Simulation summary

α-Ti
functional: GFN1-xTB (tight binding)
volume per atom: 18.2 Å3/atom
experimental value: volume = 17.64 Å³/atom (diffraction)

Na2SnBr4 (Cmmm)
functional: LDA
volume per atom: 28.1 Å3/atom

MoRu2Cu (I4/mmm)
functional: PBEsol
volume per atom: 13.4 Å3/atom

TiF (R-3m), +2% biaxial strain in the (0001) plane
functional: HSE06+D3(BJ)
volume per atom: 12.8 Å3/atom

RuNiZn2 (P4/mmm)
functional: r2SCAN
volume per atom: 12.5 Å3/atom

SnGe4SSe4 (R3m), -3% uniaxial strain along [0001]
functional: SevenNet-l3i5 (machine-learned potential)
volume per atom: 24.2 Å3/atom

Sr2Zn2Al (Immm)
functional: PET-MAD-S 1.6 (machine-learned potential)
volume per atom: 26.4 Å3/atom

Ba3SiS4O (R3m)
functional: r2SCAN
volume per atom: 28.1 Å3/atom

LaCuSb (P63/mmc)
functional: r2SCAN+rVV10
volume per atom: 24.5 Å3/atom

Rb2InLaI6 (R3), at 1 GPa
functional: PBEsol
volume per atom: 43.9 Å3/atom

RhCu (P4mm)
functional: r2SCAN
volume per atom: 12.7 Å3/atom

Zr3VN4 (Pmm2)
functional: SevenNet-0 (machine-learned potential)
volume per atom: 11.5 Å3/atom

Sr3CaSn2O8 (Pm)
functional: vdW-DF3-opt1
volume per atom: 14.3 Å3/atom

Al4In3Ga (P4/mmm)
functional: PET-OMat-S (machine-learned potential)
remark: doubtful: it relaxed to a cell whose proportions differ from the given one's by over 8%
volume per atom: 20.9 Å3/atom

CuAl (Pm-3m), +1.6% biaxial strain in the (001) plane
functional: PBEsol
volume per atom: 12.9 Å3/atom
experimental value: unstrained CuAl (C2/m): volume = 14.03 Å³/atom (diffraction)

KSnAs (R3m)
functional: rMS-RPBEl
volume per atom: 33.4 Å3/atom
experimental value: KSnAs (P63mc): volume = 31.13 Å³/atom (diffraction)

Cd4ZnHgSe6 (P1)
functional: GAM
volume per atom: 30.5 Å3/atom

ScBi2S4Br (C2/m)
functional: PET-MAD-S 1.6 (machine-learned potential)
volume per atom: 25.0 Å3/atom

Pd5InGe (P4/mmm)
functional: r2SCAN
volume per atom: 16.1 Å3/atom

antiperovskite Mg3NP
functional: TM
volume per atom: 14.2 Å3/atom

Cd4MgSe5 (I-4m2)
functional: r2SCAN
volume per atom: 28.3 Å3/atom

Ba3LaO4 (C2/m)
functional: r2SCAN
volume per atom: 19.9 Å3/atom

NaInGeO4 (I-4)
functional: SevenNet-l3i5 (machine-learned potential)
volume per atom: 16.9 Å3/atom

Nb5Bi (Cmmm)
functional: SevenNet-l3i5 (machine-learned potential)
remark: doubtful: it relaxed to a cell whose proportions differ from the given one's by over 8%
volume per atom: 19.3 Å3/atom

SmYO2Br2 (Imma), -1% biaxial strain in the (001) plane
functional: MACE-MPA-0+D3(BJ) (machine-learned potential)
volume per atom: 20.5 Å3/atom

Zr4RuCu (Cmmm), +0.5% biaxial strain in the (100) plane
functional: HISS
volume per atom: 19.3 Å3/atom

RbLi2PBr6 (R-3)
functional: r2SCAN
volume per atom: 31.7 Å3/atom

Al3P2Sb (I-4m2), +1% biaxial strain in the (001) plane
functional: PET-OMat-S (machine-learned potential)
volume per atom: 23.9 Å3/atom

ordered Cs1.5Rb0.5S (P-4m2), at 0.5 GPa
functional: r2SCAN+D3(BJ)-ATM
volume per atom: 41.8 Å3/atom

rutile GeO2, +1.6% uniaxial strain along [001]
functional: PBEsol
volume per atom: 9.5 Å3/atom
experimental value: unstrained GeO2 (P42/mnm): volume = 9.23 Å³/atom (diffraction)

Pt3Cd (Pm-3m)
functional: HSE06
volume per atom: 16.0 Å3/atom

WMoRh2 (I4/mmm)
functional: vdW-DF-cx
volume per atom: 14.5 Å3/atom